Q: What does DFT (r2SCAN) give for L12 Ag3In (+2.4% strain applied along the [110] axis)?
A: The density of states within about 0.2 eV of the Fermi level is 0.281 states/eV per atom, the mean Fermi velocity is 12.70 10⁵ m/s, the energy relative to the unstrained cell is 1.616 meV/atom and the uniaxial stress, positive in tension is 1.321 GPa.

Task: estimate the MACE-MPA-0 (machine-learned potential) result for intermetallic Ru4Cu (No. 87).
Answer: volume 14 Å³/atom

Q: What does DFT (r2SCAN) give for GdI3O9 (P21/c)?
A: The elastic Debye temperature is 269.9 K.

Experimentally, ZrW2 (Fd-3m) has a volume of 18.51 Å³/atom (diffraction).
Task: estimate the SevenNet-0 (machine-learned potential) result for intermetallic ZrW2 (No. 194).
Answer: volume 19 Å³/atom

Q: What does MS0 give for Ni9ZnSb2 (nickel zinc antimonide) (No. 123)?
A: The density of states within about 0.4 eV of the Fermi level is 0.563 states/eV per atom, the spin polarisation near the Fermi level is -19.14 % and the largest spin moment on one atom is 0.686 μB.

Task: estimate the SevenNet-l3i5 (machine-learned potential) result for ScTi2MnO6 (R3).
Answer: shear modulus (Hill average) 55.62 GPa, Young's modulus (Hill average) 150.4 GPa, elastic constant C11 265.7 GPa, elastic constant C12 153.2 GPa, elastic constant C13 122.4 GPa and elastic constant C33 215.6 GPa

Task: estimate the WC result for CsNbCl6 (F-43m).
Answer: computed smallest direct gap 2.372 eV

Q: What does DFT (PBEsol) give for CsCl-type RhIn (+1% strain applied along the [111] axis)?
A: The computed band gap is 0.0 eV.

Q: What does PBEsol+DMFT give for CdFe3N4 (cadmium iron nitride) (No. 7)?
A: The largest lasting moment of a d shell in the paramagnet is 0.515 μB, the largest instantaneous moment of a d shell is 1.962 μB and the mass enhancement of the quasiparticles is 1.533.

Q: What does DFT (r2SCAN) give for intermetallic Ru2NiCu5 (No. 12) (under 10 GPa pressure)?
A: The computed band gap is 0.0 eV.

Task: estimate the GLLB-SC result for NaAgI6 (sodium silver iodide) (No. 2) ((001) biaxial strain, ε = +0.75%) (remark: doubtful).
Answer: hole mass (harmonic mean over directions) 0.461 m_e

Task: estimate the DFT (LDA) result for intermetallic FePdCu2 (No. 119) (120° spiral spin structure).
Answer: density of states within about 0.4 eV of the Fermi level 0.832 states/eV per atom, largest spin moment on one atom 2.770 μB and energy relative to the parallel start 73.07 meV per Fe atom